Calculated properties

Q: What does PET-OMat-S (machine-learned potential) give for MnSi$_2$ (P6$_4$22, No. 181)?
A: The ΔH$_f$ is -0.29 eV/atom.

Q: What does SevenNet-l3i5 (machine-learned potential) give for LuScO$_2$ (R$\bar{3}$m, No. 166)?
A: The stiffness matrix element C44 is 38.01 GPa, the ν (Hill average) is 0.308, the polycrystalline longitudinal elastic wave velocity v$_l$ is 4.896 km s⁻¹, the polycrystalline shear wave velocity is 2.581 km s⁻¹ and the Debye temperature from elastic wave velocities is 340.0 K.

Task: estimate the PET-OMAD-S (machine-learned potential) result for Li7Zn (Fm-3m).
Answer: polycrystalline longitudinal elastic wave velocity v$_l$ 4.984 km s⁻¹, polycrystalline shear wave velocity 2.737 km s⁻¹ and Debye temperature from elastic wave velocities 349.2 K

Q: What does LDA give for Al$_4$NAsSb$_2$ (R3m, No. 160)?
A: The calculated band gap is 0.00 eV.

Q: What does r²SCAN+D4 give for ordered ZnAl$_{1.5}$Ga$_{0.5}$O$_4$ (R$\bar{3}$m, No. 166)?
A: The V/N is 9.6 Å^3/atom.

Q: What does rev-vdW-DF2 give for In2MnMgF6 (Fm-3m)?
A: The largest atomic spin magnetic moment is 4.543 Bohr magnetons.

Task: estimate the MEAM (force field) result for V$_2$Ni (Fmmm, No. 69) (remark: doubtful: it relaxed to a cell whose proportions differ from the given one's by over 8%; without LO-TO splitting).
Answer: top zone-centre optical mode 333 cm⁻¹

Task: estimate the r²SCAN result for ordered CuIn$_{0.5}$Ga$_{0.5}$Se$_2$ (I$\bar{4}$, No. 82) (-1% uniaxial strain along [110]).
Answer: unit-cell parameter c 11.47 Å, density 5.644 g cm⁻³, average nearest-neighbor distance 2.437 Å, smallest first-neighbour distance of gallium 2.436 Å, maximum first-shell bond length around gallium 2.440 Å and average transverse strain 0.305 %

Task: estimate the GGA-PBEsol result for ZnMoO$_4$ (C2/c, No. 15) (remark: without LO-TO splitting).
Answer: top zone-centre optical mode 867 cm⁻¹
In the lab, ZnMoO4 (P2/c) shows a highest zone-centre phonon of 878 cm⁻¹ (powder, FT-Raman).

Q: What does HLE17 give for HfRuRhAl (F$\bar{4}$3m, No. 216)?
A: The calculated band gap is 0.00 eV.

Task: estimate the r²SCAN result for In$_2$AlPTe$_3$ (Cm, No. 8).
Answer: V/N 31.3 Å^3/atom

Task: estimate the HSE result for beta-Sn (I41/amd) (+0.5% uniaxial strain along [100]).
Answer: V/N 27.4 Å^3/atom
In experiments on unstrained Sn (I41/amd), the volume is 27.06 Å³/atom (298 K, diffraction).